{"formula": "double perovskite YNaCs2Cl6", "xc": "DFT (PBE)", "calculated smallest direct gap [eV]": 5.111}
{"formula": "Sr2ZnWO6", "sg": "P21/c", "case": "+2% biaxial strain in the (001) plane, other dimensions held", "xc": "MACE-MPA-0 (machine-learned potential)", "energy relative to the unstrained cell [meV/atom]": 8.448, "mean in-plane stress, positive in tension [GPa]": 4.853}
{"formula": "hexagonal close-packed Re", "xc": "DFT (PBEsol)", "resistivity times mean free path, ρλ (along c) [10⁻¹⁶ Ω m²]": 4.513}
{"formula": "beta-GaS", "sg": "P63/mmc", "observed": "smallest direct gap 2.83 eV (single crystal, 298 K, E0 reflection peak at zone centre, possibly excitonic, same for both polarizations)", "xc": "GW (G0W0@PBE)", "calculated smallest direct gap [eV]": 2.688}
{"formula": "SnBaO2", "sg": "P4mm, No. 99", "case": "-1.5% equibiaxial strain in (001)", "xc": "HSE03", "calculated band gap [eV]": 1.5}
{"formula": "Na2TaNbO6", "sg": "P4/mmm", "case": "-1.5% biaxial strain in the (001) plane", "xc": "DFT (PBEsol)", "volume [Å³/atom]": 12}
{"formula": "SiS2", "sg": "P63/mmc, No. 194", "xc": "PET-MAD-S 1.6 (machine-learned potential)", "remark": "doubtful: it includes the strain energy of another functional's geometry", "energy relative to the Ibam structure [meV/atom]": 631.0}
{"formula": "ScYO3", "sg": "P3m1, No. 156", "xc": "DFT (PBEsol)", "volume [Å³/atom]": 12}
{"formula": "B1 SiC", "case": "uniaxial strain ∥ [111]: +3.6%", "xc": "PBE+D3(BJ)", "lowest optical phonon at the zone centre (negative if imaginary) [cm⁻¹]": 358.4}
{"formula": "InGa3AlAs5", "sg": "C2", "case": "C2 order with 40% unlike pairs", "xc": "HSEsol", "remark": "doubtful: it includes the strain energy of another functional's geometry", "energy relative to the Imm2 order with 40% unlike pairs [meV/atom]": -2.817}
{"formula": "ZrSi3Ge4", "sg": "P3m1", "xc": "DFT (PBEsol)", "formation energy [eV/atom]": 0.2}
{"formula": "ordered Ge0.5Si1.5C3", "sg": "Cm, No. 8", "case": "-1.2% equibiaxial strain in (010)", "xc": "CHGNet 0.3.0 (machine-learned potential)", "remark": "doubtful: it relaxed to a cell whose proportions differ from the given one's by over 8%", "energy relative to the unstrained cell [meV/atom]": 4.423, "mean in-plane stress, positive in tension [GPa]": -6.188}
{"formula": "Cu2Co", "sg": "P-3m1, No. 164", "xc": "EAM (force field)", "shear modulus (Hill average) [GPa]": 55.89, "Young's modulus (Hill average) [GPa]": 147.1, "elastic constant C11 [GPa]": 236.0, "elastic constant C12 [GPa]": 97.45, "elastic constant C13 [GPa]": 72.26, "elastic constant C33 [GPa]": 244.9}
{"formula": "Zn2GeSiN4", "sg": "P21, No. 4", "case": "-0.5% equibiaxial strain in (001)", "xc": "HSE06@PBE", "calculated smallest direct gap [eV]": 4.423}
{"formula": "fluorite-type CoSi2", "observed": "Young's modulus 160 GPa, C11 225 GPa (single crystal, 298 K, ultrasonic), C12 138 GPa (single crystal, 298 K, ultrasonic), C44 84 GPa (single crystal, 298 K, ultrasonic)", "xc": "GFN1-xTB (tight binding)", "shear modulus (Hill average) [GPa]": 43.21, "Young's modulus (Hill average) [GPa]": 119.7, "elastic constant C11 [GPa]": 216.6, "elastic constant C12 [GPa]": 152.0, "elastic constant C44 [GPa]": 52.49}
{"formula": "GaAl2InS6", "sg": "R3, No. 146", "case": "+1.2% equibiaxial strain in (11-20)", "xc": "HSE06@PBE", "calculated smallest direct gap [eV]": 2.779}
{"formula": "HfMoPt8", "sg": "P-1", "xc": "PET-MAD-S 1.6 (machine-learned potential)", "remark": "without LO-TO splitting", "highest zone-center phonon frequency [cm-1]": 172}
{"formula": "BC8 Si", "observed": "Si (Fd-3m): shear modulus 64.5 GPa, Young's modulus 169 GPa (single crystal, bulk crystal), Vickers hardness 11.7 GPa (175 g load), longitudinal speed of sound 9.04 km/s, transverse speed of sound 5.4 km/s; Si (diamond cubic, Fd-3m): Poisson's ratio 0.28 (300 K, (100) orientation)", "xc": "DFT (PBE)", "remark": "doubtful", "shear modulus (Hill average) [GPa]": 66.18, "Young's modulus (Hill average) [GPa]": 157.5, "Poisson's ratio (Hill average)": 0.190, "Vickers hardness (empirical estimate) [GPa]": 9.993, "longitudinal speed of sound in a polycrystal [km/s]": 8.268, "transverse speed of sound in a polycrystal [km/s]": 5.115}
{"formula": "Co5RuTaNb", "sg": "Pmm2, No. 25", "xc": "DFT (r2SCAN)", "volume [Å³/atom]": 12}
{"formula": "Y3AgS3TeSe", "sg": "P-6, No. 174", "xc": "SevenNet-0 (machine-learned potential)", "elastic constant C11 [GPa]": 42.84, "elastic constant C12 [GPa]": 45.59, "elastic constant C13 [GPa]": 20.72, "elastic constant C33 [GPa]": 48.21, "elastic constant C44 [GPa]": 2.78}
{"formula": "PbPtMg2", "sg": "P63/mmc, No. 194", "xc": "PET-OMat-S (machine-learned potential)", "formation energy [eV/atom]": -0.4}
{"formula": "MgZnO2", "sg": "P3m1", "xc": "revPBE", "remark": "without LO-TO splitting", "highest zone-center phonon frequency [cm-1]": 510}
{"formula": "NiCo2Pd", "sg": "P21/m, No. 11", "xc": "DFT (PBE)", "remark": "doubtful: it includes the strain energy of another functional's geometry", "formation energy [eV/atom]": 0.1}
{"formula": "SiO2", "sg": "C2/c, No. 15", "case": "uniaxial strain ∥ [001]: -1.6%", "observed": "unstrained SiO2 (P42/mnm): optical gap 8.75 eV (single crystal, 290 K, optical absorption threshold)", "xc": "DFT (PBEsol)", "calculated smallest direct gap [eV]": 5.702}
{"formula": "SeBr", "sg": "Aea2, No. 41", "case": "at 8 gigapascals", "xc": "rev-vdW-DF2", "remark": "doubtful", "mean electron effective mass [m_e]": 0.38}
{"formula": "ordered Si0.5Ge0.5", "sg": "I-4m2, No. 119", "case": "in the unit cell of SiSn", "xc": "rSCAN", "density of states within about 0.2 eV of the Fermi level [states/eV per atom]": 0.427}
{"formula": "Ti2TaZrSi4", "sg": "Pmm2, No. 25", "case": "at 3 gigapascals", "xc": "revTPSS", "volume [Å³/atom]": 15}
{"formula": "Pd3Ag3Sb2", "sg": "I-4m2, No. 119", "xc": "DFT (PBEsol)", "volume [Å³/atom]": 17}
{"formula": "SnHf2SiO8", "sg": "I-4m2, No. 119", "case": "+1.5% equibiaxial strain in (001)", "xc": "DFT (PBE)", "energy relative to the unstrained cell [meV/atom]": 5.115, "mean in-plane stress, positive in tension [GPa]": 4.642}
{"formula": "Li2CuSb", "sg": "F-43m", "case": "+2% biaxial strain in the (001) plane", "xc": "DFT (r2SCAN)", "volume [Å³/atom]": 16}
{"formula": "InScYN3", "sg": "P3m1, No. 156", "case": "-3% equibiaxial strain in (0001)", "xc": "PET-OMAD-S (machine-learned potential)", "energy relative to the unstrained cell [meV/atom]": 29.68, "mean in-plane stress, positive in tension [GPa]": -13.10}
{"formula": "ordered Hf0.5Zr0.5O2", "sg": "P-4m2, No. 115", "case": "at 16 gigapascals", "xc": "DFT (PBE)", "lowest optical phonon at the zone centre (negative if imaginary) [cm⁻¹]": 135.9}